Crystal & Space group & System & Theory & Remark & Result & measured \\
\hline
PtSbTe & #31 & - & N12 & - & formation energy -0.37 eV per atom & - \\
Ba$_3$Ca & #221 & cell parameters taken from Ba$_3$Sr & HSE06 hybrid DFT & - & calculated band gap 0.00 eV & - \\
WAl5 & P6322 & - & DFT (PBEsol) & - & density of states within about 0.4 eV of the Fermi level 0.186 states/eV per atom & - \\
Sr$_2$CdSb$_2$ & #36 & ε_[001] = +1%, uniaxial & DFT (PBEsol) & - & energy relative to the unstrained cell 0.228 meV/atom; uniaxial stress, positive in tension 0.228 GPa & - \\
FeCo$_2$PdN & #123 & shear strain of +3.38% between the [110] and [001] directions & LDA+SOC & - & density of states within about 0.2 eV of the Fermi level 1.102 states/eV per atom; largest spin moment on one atom 2.572 μB; largest orbital moment on one atom, in size 0.064 μB & - \\
Cu$_3$Al$_2$GaS$_6$ & #12 & - & r2SCAN meta-GGA & doubtful & hole mass (harmonic mean over directions) 0.702 m_e & - \\
CaPtSe$_6$ & #2 & - & DFT (PBEsol) & - & calculated smallest direct gap 0.448 eV & - \\
Sr$_2$Cu$_2$MgO$_2$Se$_2$ & #139 & - & r2SCAN meta-GGA & - & formation energy -1.87 eV per atom & - \\
LiZrPdAl & #216 & - & SCAN & - & volume 15.8 Å³ per atom & - \\
MnCuAl & P4/nmm & - & DFT (PBEsol) & - & density of states within about 0.2 eV of the Fermi level 0.629 states/eV per atom; shear modulus (Hill average) 89.59 GPa; Young's modulus (Hill average) 230.2 GPa; elastic constant C11 277.6 GPa; elastic constant C12 130.1 GPa; elastic constant C13 153.5 GPa & - \\
NaH$_2$N & #113 & -1% biaxial strain parallel to (001) & PET-OMat-S+D3(BJ) (machine-learned potential) & without LO-TO splitting & highest zone-center phonon frequency 3301 cm⁻¹ & unstrained NaH2N (Fddd): highest zone-centre phonon 3261 cm⁻¹ (powder, 295 K, Raman spectroscopy) \\
D022 TaNi$_3$ & - & - & DFT-LDA & - & volume 11.5 Å³ per atom & volume 12.26 Å³/atom (diffraction) \\
ZrCuPdAl & #216 & - & MS1 & doubtful: it includes the strain energy of another functional's geometry & formation energy -0.69 eV per atom & - \\
gallium(II) sulfide & #166 & shear strain of +1.12% between the [1$\bar{1}$00] and [0001] directions & PET-OMat-S+D3(BJ) (machine-learned potential) & - & energy relative to the unstrained cell 0.099 meV/atom; shear stress 0.117 GPa & - \\
In$_2$C$_3$N$_6$ & #12 & - & B3LYP & - & calculated band gap 2.77 eV & - \\
Y$_3$Sc$_3$RhSi$_2$ & #189 & - & r2SCAN meta-GGA & - & formation energy -0.73 eV per atom & - \\
delta-AuSn & #194 & +1% strain along the [11$\bar{2}$0] axis, no transverse cell relaxation & r2SCAN meta-GGA & - & lowest optical phonon at the zone centre (negative if imaginary) 46.57 cm⁻¹; electron-phonon coupling constant λ 0.557; electrons' mean free path at 300 K 9.487 nm & - \\
K2HfH6 & P-62m & +1.5% biaxial strain in the (0001) plane & BLYP & - & lowest optical phonon at the zone centre (negative if imaginary) 66.00 cm⁻¹; mean electronic relative permittivity 3.474; long-wavelength refractive index (mean over directions) 1.864; birefringence (extraordinary less ordinary index) 0.176 & - \\
MoCu$_4$ & #139 & - & DFT (PBEsol) & - & resistivity from phonons at 300 K (in the basal plane) 6.101 μΩ cm; resistivity from phonons at 300 K (along c) 15.21 μΩ cm; electron-phonon coupling constant λ 0.314; electrons' mean free path at 300 K 15.42 nm & - \\
Cs2SnBrI3 & Immm & - & r2SCAN meta-GGA & - & hole mass (harmonic mean over directions) 0.144 m_e & - \\
quicklime & #63 & - & r2SCAN meta-GGA & - & formation energy -3.12 eV per atom & CaO (cubic, Fm-3m): formation enthalpy -635.5 kJ/mol (293 K) \\
InB$_3$P$_2$As$_2$ & #156 & - & DFT-LDA & - & density of states within about 0.2 eV of the Fermi level 0.165 states/eV per atom & - \\
Si & Ia-3 & -2.4% biaxial strain in the (001) plane & Stillinger-Weber (force field) & - & volume 17.4 Å³ per atom & unstrained Si (Ia-3): volume 18.26 Å³/atom (diffraction) \\
MgCr2O5 & Cmcm & - & DFT (PBEsol) & - & density of states within about 0.4 eV of the Fermi level 0.338 states/eV per atom; spin polarisation near the Fermi level 90.93 % & - \\